formula & symmetry & system & functional & volume [A^3/atom] & expt. \\
\hline
N3 Nb1 Ta1 V1 & P3m1 & - & SevenNet-0 (machine-learned potential) & 10.5 & - \\
Ba2BiSbO6 & C2/m & - & DFT-r2SCAN & 15.7 & volume 15.54 Å³/atom (diffraction) \\
Nb2 Se5 Te3 W2 & P3m1 & - & rev-vdW-DF2 & 23.0 & - \\
O9 Sn1 Sr3 Ti2 & P4/mmm & biaxially strained by +4.5% in the (001) plane & rigid-ion Morse (force field) & 13.3 & - \\
Al8NAs4Sb3 & P3m1 & - & PET-OMat-S (machine-learned potential) & 24.1 & - \\
SnGe3O8 & C2/m & - & rigid-ion Morse (force field) & 10.0 & - \\
B2 Ga1 N4 Sc1 & P$\bar{4}$2m & - & DFT-PBEsol & 8.9 & - \\
Sr2SnZrO6 & P4/mmm & - & PW91 & 14.4 & - \\
cubic CaF$_2$ & - & - & RPBE & 14.7 & volume 13.59 Å³/atom (diffraction) \\
SiO2 & Fd-3m & +3.6% uniaxial strain along [001] & PET-OMat-S (machine-learned potential) & 17.4 & unstrained SiO2 (Fd-3m): volume 15.04 Å³/atom (diffraction) \\
MnFePt & Fmm2 & - & PET-OMat-S (machine-learned potential) & 14.2 & - \\
Ba1 Cl4 Sr1 & P4/mmm & - & TPSS & 31.3 & - \\
dhcp Au & - & - & EAM (force field) & 17.0 & Au (Fm-3m): volume 16.96 Å³/atom (diffraction) \\
Cu1 Ga2 Li1 S4 & Aem2 & - & PET-OMat-S (machine-learned potential) & 19.8 & - \\
C2 Si1 Sn1 & P$\bar{4}$m2 & - & DFT (LDA) & 12.6 & - \\
Ag2 Cl6 Li1 Sc1 & Fm$\bar{3}$m & - & PET-OMat-S (machine-learned potential) & 23.9 & - \\
Al1 Zn1 & Cmmm & - & DFT (LDA) & 15.4 & - \\
T-La$_2$CuO$_4$ & I4/mmm & - & TPSS & 13.5 & La2CuO4 (Cmce): volume 13.58 Å³/atom (diffraction) \\
Ba2 O6 Pb1 Sn1 & I4/mmm & - & MACE-MPA-0 (machine-learned potential) & 15.5 & - \\
Ge1 Sn1 & P6$_3$/mmc & - & PET-OMat-S (machine-learned potential) & 25.4 & - \\
Au1 Pt1 & Pm$\bar{3}$m & - & PET-OMAD-S (machine-learned potential) & 16.0 & - \\
PtVGeSi & Pm & +1.5% biaxial strain in the (001) plane & DFT-PBEsol & 15.1 & - \\
Te1 Zr1 & Fm$\bar{3}$m & - & DFT-PBEsol & 24.2 & Te1 Zr1 (P-6m2): volume 23.68 Å³/atom (diffraction) \\
Co2 Ge4 Ni1 Zr1 & Pm & - & DFT-PBE & 15.3 & - \\